Calculated properties

AlB2-type hafnium diboride (P6/mmm), Ga_B defect, 1 out of 16 | DFT-r2SCAN | density of states within about 0.4 eV of the Fermi level 0.090 states/eV per atom
cobalt tungsten phosphide CoWP (Pnma), (001) facet, film thickness 6.7 Å | DFT-PBEsol (remark: doubtful: the average over energy may be far from the value at the Fermi level itself, and can even change the other way) | density of states within about 0.2 eV of the Fermi level 0.691 states/eV per atom
rhombohedral perovskite cesium germanium bromide, Al_Ge defect, 1 out of 7 | DFT-r2SCAN | largest spin moment on one atom 0.163 μB
CdI2-type manganese(II) iodide, ultrathin sheet, 3 ML | rev-vdW-DF2 (remark: not the ground state) | net moment 1.67 μB per atom
TiCuAl4 intermetallic (I-4m2) | DFT-PBEsol | density of states within about 0.4 eV of the Fermi level 0.452 states/eV per atom
Sn2CGe (R3m) | MACE-MPA-0 (machine-learned potential) | lowest optical phonon at the zone centre (negative if imaginary) 59.57 cm⁻¹
K5Cl3Br2 (C2/m) | PET-MAD-S 1.6 (machine-learned potential) (remark: without LO-TO splitting) | top optical phonon 156 cm⁻¹
Ti2CN (R-3m), (11-20) facet, film thickness 9.0 Å | DFT-PBEsol | density of states within about 0.2 eV of the Fermi level 0.436 states/eV per atom
CuPt-ordered InAlP2, S_P defect (next to 3 Al and 1 In), 1 out of 14 | DFT-PBE | calculated widest gap near the Fermi level 1.277 eV | calculated gap between filled and empty levels 0.000 eV [experiment: Al0.5In0.5P (alloy, F-43m): smallest direct gap 2.69 eV (film, 5 K)]
aluminum gallium oxide Al3GaO6 (Cm) | WC | energy of formation -2.86 eV per atom
Na2AuSn intermetallic (F-43m), neutral Au_Na defect (next to 4 Na and 4 Sn), 32-atom supercell | DFT-PBEsol | mean outward shift of the defect site's first shell of neighbours -0.133 Å | largest shift of a host atom 0.268 Å
anti-rutile dititanium nitride, neutral H_i defect, 24-atom supercell | DFT (LDA) | density of states within about 0.4 eV of the Fermi level 0.502 states/eV per atom